Calculated properties

## K2NiF4 [I4/mmm], +2.4% biaxial strain in the (001) plane
vdW-DF-cx results
total magnetic moment per atom: 0.29 μB per atom

## Cd2Mg3O5 [I4/mmm, no. 139], +1.2% biaxial strain in the (100) plane
GGA-PBE results
CBM effective mass: 0.23 m₀

## lithium chloride (LiCl) [I4/mmm, no. 139]
rev-vdW-DF2 results
V/N: 20.1 Å3/atom
experimental value: LiCl (Fm-3m): volume 17.00 Å³/atom (diffraction)

## ZnCa3Se4 [Pm-3m, no. 221]
SevenNet-0 (machine-learned potential) results
polycrystalline P-wave velocity: 4.521 km s⁻¹
speed of sound (shear waves, polycrystal): 2.452 km s⁻¹
Debye temperature from elastic wave velocities: 279.2 K

## La6HgInC2 [P4/mmm]
SevenNet-0 (machine-learned potential) results
lowest optical phonon frequency at Γ (imaginary shown as negative): 32.28 1/cm

## Cr [Im-3m]
GGA-PBE results
D(E) averaged from about 0.2 eV below to about 0.2 eV above E_F: 0.715 states/eV per atom
average v_F: 5.158 10⁵ m/s

## TaTi [Cmmm, no. 65], -1.6% uniaxial strain along [100]
EAM (force field) results
remark: without LO-TO splitting
ω_max(Γ): 245 1/cm

## silver selenide (Ag2Se) [Pn-3m, no. 224]
PBEsol+D3(BJ) results
calculated band gap: 1.51 eV
experimental value: Ag2Se (phase not stated): band gap 0.15 eV (298 K, direct)

## TiZrBa2O6 [Pmm2, no. 25], -3% biaxial strain in the (001) plane
GGA-PBEsol results
lattice constant a: 3.979 Å
cell length b: 7.866 Å
c lattice constant: 4.309 Å
density ρ: 6.275 g/cm3
mean NN distance: 2.099 Å
minimum first-shell distance around Ti: 1.810 Å

## Al4TeSeS2 [P3m1, no. 156]
PBE+D3(BJ) results
bulk modulus B: 31 GPa

## PdPtNi2 [Cmmm], on the lattice of FePtNi2
LAK results
calculated band gap: 0.00 eV

## Ga4N3As [Pmm2]
PBEsol+D3 results
D(E) averaged from about 0.2 eV below to about 0.2 eV above E_F: 0.087 states/eV per atom

## PtRb2C2 [P-3m1, no. 164]
GGA-PBEsol results
remark: doubtful
hole effective mass (harmonic mean over directions): 0.395 m₀

## Ge2Sc2Te5 [P-3m1, no. 164]
HSEsol results
calculated band gap: 1.10 eV

## rock-salt silver chloride, +2.4% biaxial strain in the (111) plane
r²SCAN results
V/N: 21.4 Å3/atom
experimental value: unstrained AgCl (Fm-3m): volume 21.33 Å³/atom (diffraction)

## TaTiO4 [P-42_1m, no. 113], -2.25% biaxial strain in the (001) plane
HSE06 results
calculated band gap: 1.84 eV

## Al3GaN4 [Pm, no. 6], +1.2% uniaxial strain along [100]
GGA-PBEsol results
lattice constant a: 5.484 Å
cell length b: 3.119 Å
c lattice constant: 10.06 Å
density ρ: 3.990 g/cm3
mean NN distance: 1.901 Å
minimum first-shell distance around N: 1.887 Å

## SiSn [P6_3mc, no. 186]
GGA-PBE results
ΔH_f: 0.17 eV atom⁻¹

## Zn2BaAs2 [Pnma, no. 62], +3% uniaxial strain along [100]
LDA results
lattice constant a: 10.03 Å
cell length b: 4.156 Å
c lattice constant: 10.57 Å
density ρ: 6.301 g/cm3
mean NN distance: 2.620 Å
minimum first-shell distance around As: 2.463 Å
experimental value: Zn2BaAs2 (Pnma): a = 10.01, b = 4.246, c = 10.91 Å (diffraction, on the paper's own axes)

## Zn2RbBO3H2 [R32, no. 155], on the lattice of RbZn2BO3F2
r²SCAN results
calculated band gap: 4.61 eV

## CoNiGeSi [Pmn21]
SevenNet-0 (machine-learned potential) results
remark: without LO-TO splitting
ω_max(Γ): 358 1/cm

## Ca5CdO6 [Cm]
GGA-PBE results
calculated band gap: 2.46 eV

## TiO2 [P3221], +2.4% biaxial strain in the (11-20) plane
GFN1-xTB (tight binding) results
V/N: 17.4 Å3/atom
experimental value: unstrained TiO2 (P42/mnm): volume 10.39 Å³/atom (diffraction)

## Sr3CaSi8 [R32]
SevenNet-0 (machine-learned potential) results
V/N: 23.0 Å3/atom